[r²SCAN+rVV10] α-O7Si2Y2: shear modulus = 57 GPa, Young's modulus = 150 GPa [measured: O7Si2Y2 (C2/m): shear modulus 65 GPa; O7Si2Y2 (beta (type C), C2/m): Young's modulus 188 GPa (ceramic, 300 K, nanoindentation)]
[r²SCAN] cubic IrMnSe (space group F-43m): shear modulus = 22 GPa, Young's modulus = 62 GPa
[r²SCAN] orthorhombic Ge12RhRu7 (space group P2_12_12): shear modulus = 87 GPa, Young's modulus = 225 GPa
[r²SCAN] rhombohedral N2Sn2Zr3 (space group R-3m): shear modulus = 88 GPa, Young's modulus = 217 GPa
[r²SCAN] BaSc4Ru4 (space group I4/mmm): shear modulus = 39 GPa, Young's modulus = 103 GPa
[r²SCAN+rVV10] rhombohedral Al2Mg2Se5 (space group R-3m): shear modulus = 23 GPa, Young's modulus = 58 GPa
[r²SCAN] monoclinic GaKO8Ti3 (space group P2/m): shear modulus = 46 GPa, Young's modulus = 125 GPa
[r²SCAN] tetragonal CuLuS4Th (space group P4_122): shear modulus = 29 GPa, Young's modulus = 76 GPa
[r²SCAN+rVV10] scheelite-type BiMo2NaO8 (space group I-4): shear modulus = 36 GPa, Young's modulus = 94 GPa
[r²SCAN+rVV10] monoclinic Al9GaIn2Sb12 (space group Pm): shear modulus = 30 GPa, Young's modulus = 77 GPa
[r²SCAN] rhombohedral Al4GaPd4 (space group R-3m): shear modulus = 62 GPa, Young's modulus = 162 GPa
[r²SCAN] hexagonal Ba2BiNaSe (space group P6_3/mmc): shear modulus = 19 GPa, Young's modulus = 46 GPa
[r²SCAN+U] rhombohedral FeLa2LiO6 (space group R-3): shear modulus = 65 GPa, Young's modulus = 166 GPa
[r²SCAN+rVV10] LuTe3 (space group P21/c): shear modulus = 14 GPa, Young's modulus = 37 GPa
[r²SCAN] trigonal B10Hf4O2RbSc2 (space group P3m1): shear modulus = 154 GPa, Young's modulus = 367 GPa
[r²SCAN] monoclinic BPd4 (space group C2/c): shear modulus = 38 GPa, Young's modulus = 106 GPa
[r²SCAN] tetragonal BCoPd4 (space group I4/m): shear modulus = 31 GPa, Young's modulus = 88 GPa
[r²SCAN] RhIr2 (space group P-3m1): shear modulus = 216 GPa, Young's modulus = 536 GPa
[r²SCAN+rVV10] orthorhombic Cs2O3Pa (space group Cmcm): shear modulus = 14 GPa, Young's modulus = 37 GPa
[r²SCAN] monoclinic Ca3O16Sc8Y (space group Pm): shear modulus = 92 GPa, Young's modulus = 231 GPa
[r²SCAN+rVV10] orthorhombic PdSnTe3 (space group Pnma): shear modulus = 13 GPa, Young's modulus = 34 GPa
[r²SCAN] orthorhombic PaSeSi (space group Pnma): shear modulus = 54 GPa, Young's modulus = 137 GPa
[r²SCAN] rhombohedral F2N2SY4 (space group R-3m): shear modulus = 75 GPa, Young's modulus = 188 GPa
[r²SCAN] rhombohedral AsC2Na3 (space group R-3m): shear modulus = 24 GPa, Young's modulus = 61 GPa
[r²SCAN+rVV10] tetragonal AgBaGeLiS4 (space group P-42_1m): shear modulus = 22 GPa, Young's modulus = 58 GPa
[r²SCAN] tetragonal Al2BeO8Si2 (space group I4_1/acd): shear modulus = 141 GPa, Young's modulus = 350 GPa
[r²SCAN] tetragonal BiPt6Sn (space group I4mm): shear modulus = 38 GPa, Young's modulus = 105 GPa
[r²SCAN] monoclinic Bi4InO16Sc3 (space group P2): shear modulus = 66 GPa, Young's modulus = 173 GPa
[GGA-PBEsol] orthorhombic CdLaNbO7Ti (space group Imma): shear modulus = 89 GPa, Young's modulus = 228 GPa
[r²SCAN] tetragonal Nb10NiSi5 (space group I422): shear modulus = 124 GPa, Young's modulus = 308 GPa
[r²SCAN+rVV10] Hf9C8O2 (space group R-3m): shear modulus = 161 GPa, Young's modulus = 391 GPa
[r²SCAN] rhombohedral Al3CuHfSc (space group R3m): shear modulus = 84 GPa, Young's modulus = 202 GPa